{"compound": "zinc-blende MgSe", "system": "Mn_Mg center, on 1 of 27 sublattice sites", "method": "DD-r2SCANH", "theoretical max. energy gap near EF [eV]": 4.411, "theoretical energy separation between the highest filled and lowest empty states [eV]": 4.411, "net magnetic moment of the simulation cell (spin only) [μ_B]": 5, "maximum site-projected spin moment [μ_B]": 4.540, "experimental value": "undoped MgSe (zinc blende, F-43m): band gap = 4.05 eV (300 K)"}
{"compound": "Zn4SSe2Te", "space_group": "Amm2", "system": "neutral Zn vacancy (next to 2 Se and 2 Te), 32-atom cell", "method": "PBEsol", "theoretical max. energy gap near EF [eV]": 0.533, "theoretical energy separation between the highest filled and lowest empty states [eV]": 0.000}
{"compound": "hexagonal Ca2Mg2CuP3", "space_group": "P6_3/mmc", "method": "DD-RSH-CAM", "theoretical max. energy gap near EF [eV]": 1.284, "theoretical energy separation between the highest filled and lowest empty states [eV]": 1.284}
{"compound": "trigonal Ba3MgTaNbO9", "space_group": "P3m1", "system": "Va_O[0] center (next to 1 Mg and 1 Ta), 30-atom simulation cell", "method": "GW (G0W0@r2SCAN)", "theoretical max. energy gap near EF [eV]": 2.476}
{"compound": "tetragonal Fr2PtH2", "space_group": "I4/mmm", "system": "Pd_Pt center, on 1 of 5 sublattice sites", "method": "HSE06", "theoretical max. energy gap near EF [eV]": 1.735, "theoretical energy separation between the highest filled and lowest empty states [eV]": 1.735}
{"compound": "tetragonal SrMoO4", "system": "Sn_Mo center, on 1 of 4 sublattice sites", "method": "HSE06", "theoretical max. energy gap near EF [eV]": 2.340, "theoretical energy separation between the highest filled and lowest empty states [eV]": 2.131, "net magnetic moment of the simulation cell (spin only) [μ_B]": 2, "maximum site-projected spin moment [μ_B]": 0.729}
{"compound": "KBiSe2", "space_group": "R3m", "system": "neutral Bi vacancy, 28-atom cell", "method": "HSE06", "theoretical max. energy gap near EF [eV]": 1.980, "theoretical energy separation between the highest filled and lowest empty states [eV]": 0.000, "experimental value": "KBiSe2 (R-3m): optical gap = 1.09 eV (at room temperature, by diffuse reflectance, on a powder)"}
{"compound": "RbCrSnSe4", "space_group": "Pm", "system": "In substituting for Sn, 1 in 4", "method": "HSE06", "theoretical max. energy gap near EF [eV]": 0.360, "theoretical energy separation between the highest filled and lowest empty states [eV]": 0.000, "net magnetic moment of the simulation cell (spin only) [μ_B]": 11, "maximum site-projected spin moment [μ_B]": 3.153}